Calculated properties

AM05 predicts that MoAl5 (space group P6322, No. 182) has an energy of formation of -0.24 eV/atom.
GGA-PBEsol gives Li2SnMoO6 (space group R3, No. 146) an energy of formation of -1.92 eV/atom.
LDA predicts that Hf3Nb3Si2 (space group R32) (remark: doubtful: it includes the strain energy of another functional's geometry) has an energy of formation of -0.34 eV/atom.
MACE-MPA-0 (machine-learned potential) predicts that Nb3N2O3 (space group Cmc21, No. 36) (remark: doubtful: it relaxed to a cell whose proportions differ from the given one's by over 8%) has an energy of formation of -1.80 eV/atom.
GGA-PBE predicts that PbGa2O4 (space group Ama2, No. 40) (remark: doubtful: it includes the strain energy of another functional's geometry) has an energy of formation of -1.61 eV/atom.
GGA-PBEsol gives 4H-SiC (initial space group P63mc, form 2) an energy of formation of -0.27 eV/atom. Measurements on it find a formation enthalpy of -66.6 kJ/mol, or -0.345 eV/atom (4H).
GGA-PBEsol gives HfC (space group P63mc) an energy of formation of -0.32 eV/atom. Experimentally, HfC (fcc, Fm-3m) has a formation enthalpy of -209.7 kJ/mol, or -1.087 eV/atom.
r²SCAN predicts that Sc2InAl3N6 (space group Cm, No. 8) has an energy of formation of -1.34 eV/atom.
GGA-PBE predicts that Ir4Ni2Ge3 (space group Amm2, No. 38) has an energy of formation of -0.09 eV/atom.
MACE-MPA-0 (machine-learned potential) predicts that Na4MgAu (space group I422, No. 97) has an energy of formation of -0.13 eV/atom.
WC gives Mg4ZrTiO8 (space group C2/m) (remark: doubtful: it includes the strain energy of another functional's geometry) an energy of formation of -3.13 eV/atom.
GGA-PBE gives Pt3NiSe4 (space group R3m, No. 160) (remark: doubtful: it includes the strain energy of another functional's geometry) an energy of formation of -0.14 eV/atom.
LDA predicts that rocksalt InSb (remark: doubtful: it includes the strain energy of another functional's geometry) has an energy of formation of 0.01 eV/atom. In the lab, InSb (F-43m) shows a formation enthalpy of -30.5 kJ/mol, or -0.158 eV/atom (298.15 K).
GGA-PBEsol predicts that Ga2InP3 (space group P3m1) has an energy of formation of -0.30 eV/atom.
GGA-PBE gives Ti4CrC5 (space group C2/m, No. 12) an energy of formation of -0.61 eV/atom.
GGA-PBE gives Pt4Mn3Al (space group Im-3m, No. 229) (remark: not the ground state; doubtful: it includes the strain energy of another functional's geometry) an energy of formation of -0.58 eV/atom.
LAK predicts that HfSiO4 (space group C2, No. 5) (remark: doubtful: it includes the strain energy of another functional's geometry) has an energy of formation of -3.33 eV/atom. Experiment gives HfSiO4 (I41/amd) a formation enthalpy of -2050 kJ/mol (powder, 298 K, drop solution calorimetry).
MACE-MPA-0 (machine-learned potential) predicts that Pt3CoGe2Si2 (space group Pm) has an energy of formation of -0.54 eV/atom.
MACE-MPA-0 (machine-learned potential) predicts that BaSrHfTiO6 (space group Pmmm, No. 47) has an energy of formation of -3.38 eV/atom.
GGA-PBEsol gives Zn2SSe (space group Cm, No. 8) an energy of formation of -0.73 eV/atom.
SevenNet-0 (machine-learned potential) predicts that AuCoSe2 (space group Amm2, No. 38) (remark: doubtful: it relaxed to a cell whose proportions differ from the given one's by over 8%) has an energy of formation of 0.08 eV/atom.
GGA-PBEsol gives Au2SnTe3 (space group Imm2, No. 44) an energy of formation of -0.04 eV/atom.
GGA-PBE predicts that K2W3O9 (space group P-3m1, No. 164) (remark: doubtful: it includes the strain energy of another functional's geometry) has an energy of formation of -2.23 eV/atom.
r2SCAN+D4 predicts that SrZnO2 (space group Pnma, No. 62) (remark: doubtful: it includes the strain energy of another functional's geometry) has an energy of formation of -2.39 eV/atom.
GGA-PBEsol gives LaSc3O6 (space group P3m1) an energy of formation of -3.41 eV/atom.
rSCAN gives Sr2PbSnO6 (space group P4/mmm, No. 123) (remark: doubtful: it includes the strain energy of another functional's geometry) an energy of formation of -2.18 eV/atom.
GGA-PBE predicts that ScZn2Te3Cl (space group P-6m2) (remark: doubtful: it includes the strain energy of another functional's geometry) has an energy of formation of -0.57 eV/atom.
SevenNet-0 (machine-learned potential) gives PbGeSe4 (space group Cmmm) an energy of formation of 0.01 eV/atom.
GGA-PBE gives Hf2RuVO8 (space group Cmm2, No. 35) (remark: doubtful: it includes the strain energy of another functional's geometry) an energy of formation of -2.58 eV/atom.
GGA-PBE predicts that TaV2MoCN3 (space group P3m1) has an energy of formation of -0.68 eV/atom.
GGA-PBEsol gives VWN2 (space group P-3m1, No. 164) an energy of formation of -0.86 eV/atom.
GGA-PBEsol predicts that Pd3AuCu4 (space group Pmm2, No. 25) has an energy of formation of -0.09 eV/atom.